First-principles data

* tetragonal SrTiO3 (I4/mcm), Mo substituting for Sr, 1 in 8: vdW-DF (remark: doubtful: the moment doesn't fit the electron count, so bands are partly filled on this k-mesh) calculated widest gap near the Fermi level 1.288 eV, calculated gap between filled and empty levels 0.000 eV [experiment: undoped SrTiO3 (I4/mcm): band gap = 3.2 eV (single crystal, 4.2 K, spectroscopic ellipsometry)]
* BaSr3Zr4O12 (Pm): HSE06 calculated widest gap near the Fermi level 5.126 eV, calculated gap between filled and empty levels 5.126 eV
* SrBi2S4 (Cmcm): DD-RSH-CAM calculated widest gap near the Fermi level 1.552 eV, calculated gap between filled and empty levels 1.552 eV
* SrHfV2O8 (C2/m): HSE12 calculated widest gap near the Fermi level 5.195 eV, calculated gap between filled and empty levels 5.195 eV
* ordered In0.1Al0.9Sb (P1): DD-RSH-CAM calculated widest gap near the Fermi level 1.635 eV, calculated gap between filled and empty levels 1.635 eV
* CsInBr3 (R-3), neutral vacancy on the Cs sublattice, 30-atom cell: r²SCAN+D4+SOC calculated widest gap near the Fermi level 0.484 eV, calculated gap between filled and empty levels 0.000 eV
* Ga2Te5 (digallium pentatelluride) (I4/m), Ca-for-Te substitution (3-fold site), 1 in 20: HLE16 calculated widest gap near the Fermi level 1.254 eV, calculated gap between filled and empty levels 1.254 eV [experiment: Ga2Te5 (I4/m): smallest direct gap = 1.36 eV (film, optical absorption corrected for scattering)]
* CsPdO6I (P312), neutral Cs interstitial, 27-atom cell: HSE06 (remark: doubtful: a hybrid seldom loses a moment, so this one has probably kept a false state from its start) calculated widest gap near the Fermi level 3.069 eV, calculated gap between filled and empty levels 0.000 eV, net spin moment of the cell 0.000 μB, largest spin moment on one atom 0.000 μB
* BiBr (bismuth(I) bromide) (P-1): LDA calculated widest gap near the Fermi level 0.346 eV, calculated gap between filled and empty levels 0.346 eV [experiment: BiBr (C2/m): band gap = 0.26 eV (4.2 K, scanning tunnelling spectroscopy away from step edges)]
* Ba2LaRuO6 (P-1), P-for-Ru substitution, 1 in 4: HSE06 (remark: not the ground state) calculated widest gap near the Fermi level 2.303 eV, calculated gap between filled and empty levels 2.303 eV, net spin moment of the cell 9 μB, largest spin moment on one atom 1.870 μB
* SnTiF6 (C2/c): r2SCAN calculated widest gap near the Fermi level 2.988 eV, calculated gap between filled and empty levels 2.988 eV
* chalcopyrite magnesium silicon diphosphide, Ni-for-Mg substitution, 1 in 8: HSE06 calculated widest gap near the Fermi level 1.179 eV, calculated gap between filled and empty levels 1.179 eV [experiment: undoped MgSiP2 (chalcopyrite, I-42d): band gap = 2.34 eV (UV-vis-NIR transmittance)]
* RaBiO2I (Cmcm), Te-for-I substitution, 1 in 8: AM05 calculated widest gap near the Fermi level 2.149 eV, calculated gap between filled and empty levels 0.209 eV
* Fr2MgH4 (I4/mmm), neutral vacancy on the H sublattice (5-fold site), 63-atom cell: HSE06 calculated widest gap near the Fermi level 2.422 eV, calculated gap between filled and empty levels 1.158 eV, net spin moment of the cell 1 μB, largest spin moment on one atom 0.023 μB
* Sr2GeO4 (strontium orthogermanate) (Ama2), La-for-Sr substitution (15-fold site), 1 in 8: GW (G0W0 from r²SCAN) calculated widest gap near the Fermi level 2.551 eV, calculated gap between filled and empty levels 1.807 eV
* Mg2VI6 (P-1), Br-for-I substitution (next to 3 Mg), 1 in 24: r²SCAN+D3(BJ) calculated widest gap near the Fermi level 2.200 eV, calculated gap between filled and empty levels 2.200 eV